According to DFT-PBEsol, CdHgV2O6 (space group P1) has a ρ of 4.681 g/cm^3 and a nearest-neighbor distance averaged over all atoms of 1.812 Å. According to DFT-HSE06, the Mo-Pt compound MoPt2 (space group Immm, #71) has a volume of 14.9 Å^3/atom. In experiments on it, the volume is 14.77 Å³/atom (diffraction). According to rSCAN, C49 zirconium disilicide (at 15 GPa) has a DOS within ~0.2 eV of EF of 0.173 states/eV per atom. According to DFT-r2SCAN, scandium titanium nitride (ScTi5N6) (space group C2/m, #12) (at 2 GPa) has a DOS within ~0.4 eV of EF of 0.377 states/eV per atom. According to WC, the Nb-Cu compound NbCu2 (space group Immm, #71) (remark: doubtful) has a DOS within ~0.2 eV of EF of 0.543 states/eV per atom and a mean carrier speed at the Fermi energy of 3.880 10⁵ m/s. At the WC level, Sn3Ge5Se2Te6 (space group Cm, #8) (remark: doubtful: it includes the strain energy of another functional's geometry) shows a heat of formation of -0.20 eV atom⁻¹. At the LAK level, ilmenite-type zinc metasilicate (+3.6% uniaxial strain along [0001]) shows a calculated minimum direct energy gap of 4.651 eV. At the BLYP level, zinc-blende magnesium telluride (+1% biaxial strain in the (110) plane, other dimensions held) shows an E_strained − E_unstrained of 1.696 meV/atom and a mean in-plane stress σ∥ (positive = tensile) of 0.691 GPa. At the DFT-PBEsol level, Cs6H2ClF3 (space group Cm, #8) (remark: without LO-TO splitting) shows a highest optical phonon frequency at Γ of 648 cm-1. At the DFT-PBEsol level, tin disulfide (space group Fd-3m, #227) (+3.6% shear strain between [001] and [110]) shows a calculated minimum direct energy gap of 1.031 eV. Measurements on unstrained SnS2 (CdI2 type, P-3m1) find a smallest direct gap of 2.88 eV (single crystal, forbidden direct transitions, optical absorption). According to DFT-r2SCAN, CoLaSiP (space group P4/nmm, #129) has a volume of 19.0 Å^3/atom. At the DFT-r2SCAN level, La2Sn2O7 (space group Fd-3m) shows a volume of 14.0 Å^3/atom. At the MACE-MPA-0 (machine-learned potential) level, iron palladium antimonide (FePd5Sb) (space group P4/mmm, #123) (-2.25% uniaxial strain along [110], other dimensions held) shows an E_strained − E_unstrained of 6.043 meV/atom and a tension-positive uniaxial stress of -5.364 GPa. According to OFR2, the Ca-Pd-Cu-Ag compound Ca8Pd6CuAg (space group Fmm2, #42) has a DOS within ~0.4 eV of EF of 0.366 states/eV per atom. According to DFT-HSE06, Tl2Ni3Se4 (space group Fmmm) (+1.2% shear strain between [010] and [100]) has a calculated band gap Eg of 0.94 eV. At the BLYP level, yttrium scandium indium nitride (YSc6InN8) (space group C2/m, #12) (remark: doubtful: it includes the strain energy of another functional's geometry) shows a heat of formation of -1.81 eV atom⁻¹. According to DFT-HSE06, Pb2Cd3Se4Te (space group R3m, #160) has a calculated minimum direct energy gap of 0.981 eV and a reciprocal of the direction-averaged inverse hole effective mass of 0.352 m₀. According to DFT-HSE06, stannite SnHgCu2Te4 (+1.5% biaxial strain in the (100) plane) has a calculated band gap Eg of 0.26 eV. According to DFT-HSE06, AlCu2BO4 (space group I-4, #82) has a calculated band gap Eg of 2.15 eV. At the DFT-r2SCAN level, CoMgC4N4Se4 (space group I-4, #82) (remark: doubtful: it includes the strain energy of another functional's geometry) shows a heat of formation of 0.04 eV atom⁻¹. According to DFT-PBEsol, Fe7SnAl4 (space group P-3m1) has a transverse wave speed cT in a polycrystalline solid of 3.232 km/s and an elastic Debye temperature θD of 463.4 K. At the DFT-r2SCAN level, Ba2SrY3Ag3Sn3 (space group Imm2) (+1% biaxial strain in the (100) plane) shows an a of 5.447 Å, a lattice parameter b of 16.73 Å, a cell length c of 7.857 Å, a ρ of 6.071 g/cm^3, a nearest-neighbor distance averaged over all atoms of 3.299 Å and a shortest Sr nearest-neighbour distance of 3.226 Å. At the r2SCAN+D3(BJ) level, ZrTiSe2Te2 (space group P3m1) shows a heat of formation of -1.18 eV atom⁻¹. At the HSE06+D3 level, C14H14N4O6 (space group P-1, #2) (at 1 GPa) shows a calculated band gap Eg of 3.55 eV. At the HSE06+D3 level, Ga4Se3S (space group Pm, #6) shows an energy relative to the Cm ordering with 39% unlike pairs of 0.225 meV/atom. According to vdW-DF, iridium copper nitride (IrCuN4) (space group Cmmm, #65) has a DOS within ~0.2 eV of EF of 0.715 states/eV per atom. According to DFT-PBEsol, the Fe-Pt-Pd-Ir compound FePtPd3Ir3 (space group Pmm2, #25) (spins 120° spiral) has a DOS within ~0.4 eV of EF of 1.145 states/eV per atom, a maximum local spin moment of 2.851 Bohr magnetons and an energy relative to the FM-initialized state of -34.45 meV per Fe atom. According to SCAN, La4Ge2SSe (space group Cmmm, #65) (at 2 GPa) has a DOS within ~0.2 eV of EF of 0.246 states/eV per atom. At the MACE-MPA-0 (machine-learned potential) level, CuSnCl3 (space group Pm) shows a heat of formation of -0.87 eV atom⁻¹. According to DFT-r2SCAN, Ca2TaO4 (space group I4/mmm) has a heat of formation of -3.02 eV atom⁻¹. At the N12 level, MoTa2Ge2Si4 (space group C2, #5) (at 6 GPa) shows a reflectance (589 nm) of 53.17 %, a refractive index at 589 nm of 5.117, an imaginary refractive index (589 nm) of 2.508, a refractive index at 193 nm of 2.051 and an imaginary refractive index (193 nm) of 3.640. At the SevenNet-l3i5 (machine-learned potential) level, Li2CrCl4 (space group C2/m) shows a volume of 20.5 Å^3/atom. As measured, Li2CrCl4 (C2/c) has a volume of 20.39 Å³/atom (diffraction).